DFT results

PtSSe, nanosheet; GGA-PBE (remark: doubtful); ionization energy: 5.53 eV
Al2PAs (R3m), +0.5% biaxial strain in the (0001) plane; PET-OMat-S (machine-learned potential); energy relative to the unstrained cell: 0.591 meV/atom; mean in-plane stress, positive in tension: 0.829 GPa
AlAs₂Ga (P3m1), (0001) biaxial strain, ε_∥ = -2.4%, ε_⊥ = 0; PET-OMat-S (machine-learned potential); energy relative to the unstrained cell: 14.48 meV/atom; mean in-plane stress, positive in tension: -4.328 GPa
Ge₂O₆TiZr (Amm2); SCAN (remark: doubtful: it includes the strain energy of another functional's geometry); energy of formation: -2.49 eV/atom
AuPd (R3̄m), [11̄00] axis strained uniaxially by +2.4%; GGA-PBEsol (remark: doubtful: the average over energy may be far from the value at the Fermi level itself, and can even change the other way); density of states within about 0.2 eV of the Fermi level: 0.667 states/eV per atom
Ni₃Si₄V (Pm); GGA-PBEsol; energy of formation: -0.47 eV/atom
GeSe₄Sn₃ (P4/mmm); r²SCAN; energy of formation: -0.32 eV/atom
GeN₄Si₂ (Pm), [010] axis strained uniaxially by +3%; RPBE; calculated band gap: 3.46 eV
CrNbCN (R3m); GGA-PBE; energy of formation: -0.51 eV/atom
Al₂As₂LaRb (Pm); PET-OMAD-S (machine-learned potential) (remark: without LO-TO splitting); top optical phonon: 330 cm-1
CdSe (P3₂21); PBE+D3(BJ); volume: 24.3 Å³/atom; vs observed: CdSe (P63mc): volume 28.05 Å³/atom (diffraction)
ClHg (Pm3̄m); r2SCAN+rVV10; energy of formation: -0.26 eV/atom; vs observed: Hg2Cl2 (I4/mmm): formation enthalpy -63.15 kcal/mol (291 K, precipitated solid)
CoFe₂MnNi₈ (C2/m), [100] axis strained uniaxially by +1%; RPBE; density of states within about 0.4 eV of the Fermi level: 0.822 states/eV per atom; spin polarisation near the Fermi level: -43.73 %; largest spin moment on one atom: 3.163 μB
α-quartz GeO₂, biaxial ε_∥ = +1%, (0001) plane; rigid-ion Morse (force field); energy relative to the unstrained cell: 0.357 meV/atom; mean in-plane stress, positive in tension: 0.337 GPa
C₂HfTi (R3̄m); GGA-PBE; density of states within about 0.2 eV of the Fermi level: 0.149 states/eV per atom; Drude plasma energy (mean over directions): 3.553 eV; Drude plasma energy (in the basal plane): 3.511 eV; Drude plasma energy (along c): 3.635 eV; resistivity times mean free path, ρλ (mean over directions): 25.29 10⁻¹⁶ Ω m²; resistivity times mean free path, ρλ (in the basal plane): 26.33 10⁻¹⁶ Ω m²
LiTaO3 (C2/c), -2% biaxial strain in the (100) plane; GGA-PBE (remark: doubtful); mean electron mass: 2.27 m_e
Heusler Co₂GaMn; WC; net moment: 1.02 μB/atom; vs observed: saturation moment per atom 1.012 μB (L21 full Heusler (Cu2MnAl type), magnetometry)
MoSe₄Sn, nanosheet, fixed SnMoS₄ cell; r²SCAN; density of states within about 0.2 eV of the Fermi level: 0.337 states/eV per atom
GeHfO₈Si₂ (I4̄m2), (001) biaxial strain, ε_∥ = -3%, ε_⊥ = 0; GGA-PBEsol; hole mass (harmonic mean over directions): 1.770 m_e; mean in-plane stress, positive in tension: -17.25 GPa
O₂Si (P6₂22), biaxial ε_∥ = -3%, (0001) plane; PET-OMat-S (machine-learned potential); energy relative to the unstrained cell: 11.35 meV/atom; mean in-plane stress, positive in tension: -4.295 GPa
Ba3NbTi2O9 (P4/mmm); LAK (remark: doubtful: it includes the strain energy of another functional's geometry); energy of formation: -3.38 eV/atom
InPdSc₂ (F4̄3m); MACE-MPA-0 (machine-learned potential); shear modulus (Hill average): 24.82 GPa; Young's modulus (Hill average): 67.65 GPa; elastic constant C11: 94.12 GPa; elastic constant C12: 76.15 GPa; elastic constant C44: 47.58 GPa; Poisson's ratio (Hill average): 0.363
O₅ReSc₂ (P4/n); GGA-PBEsol; hole mass (harmonic mean over directions): 1.683 m_e
TiSiC2 (P3m1), on the lattice of ZrSiC2; revTPSS (remark: doubtful); mean electron mass: 1.20 m_e